Compound & Symmetry & Case & Method & Remark & Result & experiment \\
\hline
HfTaMn2 & P4/mmm & (110) surface, 8.7 Å film & DFT-LDA & - & work function Φ 4.29 eV & - \\
InGaSe2 & Imm2 & - & HSE06+D3 & - & theoretical direct band gap 1.470 eV & - \\
Co$_{7}$NiB$_{8}$ & #6 & - & GGA-PBEsol & doubtful: the average over energy may be far from the value at the Fermi level itself, and can even change the other way & mean density of states in a window of roughly ±0.4 eV centred on E$_{F}$ 0.326 states/eV per atom & - \\
MnPt$_{4}$Co$_{2}$Ni$_{2}$ & #71 & - & r²SCAN & - & V/N 13.3 Å³/atom & - \\
Cd$_{6}$TeSe$_{5}$ & #1 & - & r²SCAN & doubtful: it includes the strain energy of another functional's geometry & energy of mixing ΔE$_{mix}$ (reference states: CdTe and CdSe, both in space group P3121) 9.140 meV/atom & - \\
Sn$_{2}$SiGe$_{5}$C$_{2}$ & #8 & - & BLYP & doubtful: it includes the strain energy of another functional's geometry & energy of mixing ΔE$_{mix}$ (reference states: SnSi$_{3}$C and SnGe$_{3}$C, both in space group Cm) 20.64 meV/atom & - \\
SrAu$_{2}$Sn$_{2}$ & #129 & - & r²SCAN & - & heat of formation -0.59 eV atom⁻¹ & - \\
GaAlO$_{3}$ & #8 & point defect Vac$_{\mathrm{O}}^{×}$ (site 1 of 9), supercell size: 30 atoms & HISS & - & theoretical largest spacing between adjacent energy levels near the Fermi level 4.636 eV; theoretical electronic gap between occupied and empty levels 4.636 eV & GaAlO3 (alloy, R-3c): band gap 6.45 eV (film, XPS energy-loss onset) \\
Ir$_{5}$Pt & #65 & (100) facet, d$_{slab}$ = 7.7 Å & r²SCAN+SOC & doubtful: it includes the strain energy of another functional's geometry & surface energy per unit area 2.90 J/m^2 & - \\
Zn$_{5}$Cd$_{3}$S$_{2}$Se$_{4}$Te$_{2}$ & #8 & - & vdW-DF3-opt1 & - & theoretical VBM–CBM gap 0.25 eV & - \\
CsYMnBr$_{6}$ & #149 & - & LDA+U+SOC & - & theoretical VBM–CBM gap 3.42 eV & - \\
Ag5InSn & P4/mmm & Sb substituting for Sn, 1 in 4 & optB88-vdW & - & mean density of states in a window of roughly ±0.4 eV centred on E$_{F}$ 0.342 states/eV per atom & - \\
TaTi$_{2}$SiC$_{4}$ & #156 & point defect Ge$_{\mathrm{C}}$ (next to 3 Si and 1 Ta), 1-in-16 replacement & r²SCAN & - & mean density of states in a window of roughly ±0.4 eV centred on E$_{F}$ 0.228 states/eV per atom & - \\
Sc$_{2}$Hf$_{5}$ZrN$_{8}$ & #139 & - & r²SCAN & - & mean density of states in a window of roughly ±0.4 eV centred on E$_{F}$ 0.277 states/eV per atom; energy of mixing ΔE$_{mix}$ (reference states: ScZr$_{3}$N$_{4}$ and ScHf$_{3}$N$_{4}$, both in space group Pm$\bar{3}$m) -2.598 meV/atom & - \\
Ag$_{2}$Zn$_{2}$Sn & #127 & point defect Li$_{\mathrm{Zn}}$, 1-in-12 replacement & DFT-LDA & doubtful: it includes the strain energy of another functional's geometry & energy of substitution -0.73 eV & - \\
Ti$_{6}$SiC$_{2}$ & #174 & - & GGA-PBEsol & - & heat of formation -0.57 eV atom⁻¹ & - \\
Mg4Zn2S4TeSe & Cm & - & GGA-PBEsol & - & static dielectric constant κ 8.0 & - \\
cubic perovskite SrSiO$_{3}$ & - & point defect Er$_{\mathrm{Sr}}$, 1-in-8 replacement & GGA-PBEsol & doubtful & net magnetic moment of the simulation cell (spin only) 2.387 μ_B; maximum atom-resolved spin moment 2.366 μ_B & - \\
Ta5V2C7 & R-3m & P substituting for C (site 4 of 4), 14.3% P & GGA-PBEsol & - & mean density of states in a window of roughly ±0.4 eV centred on E$_{F}$ 0.434 states/eV per atom & - \\
AgCu$_{9}$ & #47 & - & r²SCAN-L & - & mean density of states in a window of roughly ±0.2 eV centred on E$_{F}$ 0.288 states/eV per atom & - \\
Ti$_{4}$Fe & #87 & (100) facet, d$_{slab}$ = 14.1 Å & GGA-PBEsol & - & surface energy per unit area 2.45 J/m^2 & - \\
Cs$_{4}$BiSbO$_{5}$ & #8 & - & GGA-PBEsol & - & heat of formation -1.48 eV atom⁻¹ & - \\
Pt$_{2}$AgTe$_{3}$ & #164 & (0001) facet, d$_{slab}$ = 5.2 Å & HSE & - & electron affinity 4.09 eV & - \\
La$_{2}$H$_{5}$ & #141 & (110) facet, d$_{slab}$ = 7.8 Å & DFT-LDA & doubtful: it includes the strain energy of another functional's geometry & surface energy per unit area 1.01 J/m^2 & - \\